Computed values

Q: What does PBE give for zinc-blende cadmium monosulfide (F-43m, cubic)?
A: The cell volume per atom is 26.0 Å3/atom.
When it is measured, the volume is 24.81 Å³/atom (diffraction).

Task: estimate the r2SCAN result for fcc elemental iron (Fm-3m, cubic) (remark: not the ground state; doubtful).
Answer: cell volume per atom 12.1 Å3/atom
In experiments on it, the volume is 11.89 Å³/atom (diffraction).